{"formula": "Sn5C4Ge", "sg": "Imm2", "xc": "PET-MAD-S 1.6 (machine-learned potential)", "mean atomic volume [Å³/atom]": 18.0}
{"formula": "NiSi", "sg": "Pmmn", "case": "+2.4% uniaxial strain along [010]", "xc": "r²SCAN", "mean atomic volume [Å³/atom]": 11.3, "expt.": "unstrained NiSi (Pnma): volume = 12.10 Å³/atom (diffraction)"}
{"formula": "Ga₂InSb₃", "sg": "Imm2, #44", "case": "at 1 GPa", "xc": "PET-MAD-S 1.6 (machine-learned potential)", "mean atomic volume [Å³/atom]": 30.2}
{"formula": "CoB₂O₄F", "sg": "P3₂, #145", "xc": "PBE+U", "mean atomic volume [Å³/atom]": 10.3}
{"formula": "Bi₃Ba₄KO", "sg": "I4/mcm, #140", "xc": "r2SCAN+D3(BJ)-ATM", "mean atomic volume [Å³/atom]": 37.7, "expt.": "volume = 37.22 Å³/atom (293 K, diffraction)"}
{"formula": "ordered Ni₂Ge₀.₅Si₀.₅", "sg": "Pmmn, #59", "xc": "PBE", "mean atomic volume [Å³/atom]": 11.5}
{"formula": "Sn₄Pt", "sg": "Ccce, #68", "case": "ε_[001] = +3%, uniaxial", "xc": "PBE", "mean atomic volume [Å³/atom]": 25.0, "expt.": "unstrained Sn4Pt (Ccce): volume = 23.39 Å³/atom (diffraction)"}
{"formula": "ordered Sn₀.₂Si₀.₈C", "sg": "P3m1, #156", "case": "at 6 GPa", "xc": "PBEsol", "mean atomic volume [Å³/atom]": 11.1}
{"formula": "VTiCN", "sg": "R3m", "case": "-1.5% uniaxial strain along [0001]", "xc": "LDA", "mean atomic volume [Å³/atom]": 8.8}
{"formula": "SnCs₂BrI₅", "sg": "I4mm, #107", "case": "(001) biaxial strain, ε = -1.2%", "xc": "PBE+D3", "mean atomic volume [Å³/atom]": 44.9}
{"formula": "AlGaPSb", "sg": "P3m1, #156", "xc": "PET-OMAD-S (machine-learned potential)", "mean atomic volume [Å³/atom]": 24.4}
{"formula": "ordered Si₀.₅Ge₀.₅", "sg": "P6₃mc, #186", "case": "(0001) biaxial strain, ε = -1.5%", "xc": "PET-OMat-S (machine-learned potential)", "mean atomic volume [Å³/atom]": 21.4}
{"formula": "double perovskite WMgSr₂O₆", "sg": "I4/m, #87", "case": "(001) biaxial strain, ε = -1%", "xc": "PBEsol", "mean atomic volume [Å³/atom]": 12.3}
{"formula": "alpha-PbCsI₃", "sg": "Pm3̄m, #221", "xc": "MACE-MPA-0 (machine-learned potential)", "mean atomic volume [Å³/atom]": 52.7, "expt.": "PbCsI3 (Pnma): volume = 44.39 Å³/atom (293 K, diffraction)"}
{"formula": "BiAlNb₆", "sg": "Pm3̄, #200", "xc": "LDA", "mean atomic volume [Å³/atom]": 17.7}
{"formula": "MoVN₂", "sg": "P3m1, #156", "xc": "PET-OMat-S (machine-learned potential)", "mean atomic volume [Å³/atom]": 9.4}
{"formula": "beta-quartz SiO₂", "case": "ε_[112̄0] = +0.5%, uniaxial", "xc": "PBEsol", "mean atomic volume [Å³/atom]": 13.9, "expt.": "unstrained SiO2 (P6222): volume = 13.23 Å³/atom (diffraction)"}
{"formula": "PtWS₂Se₂", "sg": "C2/m, #12", "case": "at 1 GPa", "xc": "rVV10", "mean atomic volume [Å³/atom]": 20.8}
{"formula": "ordered Ge₀.₇₅Si₀.₂₅O₂", "sg": "P2/m, #10", "xc": "r²SCAN", "mean atomic volume [Å³/atom]": 8.9}
{"formula": "SnO₂", "sg": "P4₂/nmc, #137", "case": "at 2 GPa", "xc": "MACE-MPA-0+D3(BJ) (machine-learned potential)", "mean atomic volume [Å³/atom]": 11.3, "expt.": "SnO2 (P42/mnm) at ambient pressure: volume = 11.92 Å³/atom (diffraction)"}
{"formula": "Pb2InN", "sg": "Cmcm", "xc": "PET-MAD-S 1.6 (machine-learned potential)", "mean atomic volume [Å³/atom]": 23.5}
{"formula": "ordered NbS₁.₂₅Se₀.₇₅", "sg": "P3m1, #156", "case": "(0001) biaxial strain, ε = +3%", "xc": "rev-vdW-DF2", "mean atomic volume [Å³/atom]": 21.4}
{"formula": "BiNa₃Se₃", "sg": "P2₁3, #198", "xc": "LDA", "mean atomic volume [Å³/atom]": 23.8}
{"formula": "K₅PS₄Cl₂", "sg": "Amm2, #38", "xc": "PBE", "mean atomic volume [Å³/atom]": 32.1}
{"formula": "cubic perovskite SnPbO₃", "xc": "PBEsol", "mean atomic volume [Å³/atom]": 13.9, "expt.": "SnPbO3 (Fd-3m): volume = 15.39 Å³/atom (diffraction)"}
{"formula": "Ni₂YB₂C", "sg": "I4/mmm, #139", "case": "at 6 GPa", "xc": "PET-OMat-S (machine-learned potential)", "mean atomic volume [Å³/atom]": 10.5}
{"formula": "LiCuS2", "sg": "Pnnm", "xc": "PET-OMAD-S+D3(BJ) (machine-learned potential)", "mean atomic volume [Å³/atom]": 14.5}
{"formula": "Cu3In2AlO6", "sg": "C2/m", "xc": "PBEsol", "mean atomic volume [Å³/atom]": 12.4}
{"formula": "ZnPbTe₂", "sg": "R3̄m, #166", "xc": "r²SCAN", "mean atomic volume [Å³/atom]": 28.8}
{"formula": "AlYN₂", "sg": "P3m1, #156", "xc": "PET-OMat-S+D3(BJ) (machine-learned potential)", "mean atomic volume [Å³/atom]": 14.1}
{"formula": "ordered Hf₀.₅Ti₀.₅Si₂", "sg": "Amm2, #38", "case": "ε_[001] = +2%, uniaxial", "xc": "PBEsol", "mean atomic volume [Å³/atom]": 15.1}
{"formula": "ordered KCl₀.₅Br₀.₅", "sg": "R3̄m, #166", "case": "(0001) biaxial strain, ε = -2%", "xc": "vdW-DF2", "mean atomic volume [Å³/atom]": 34.2}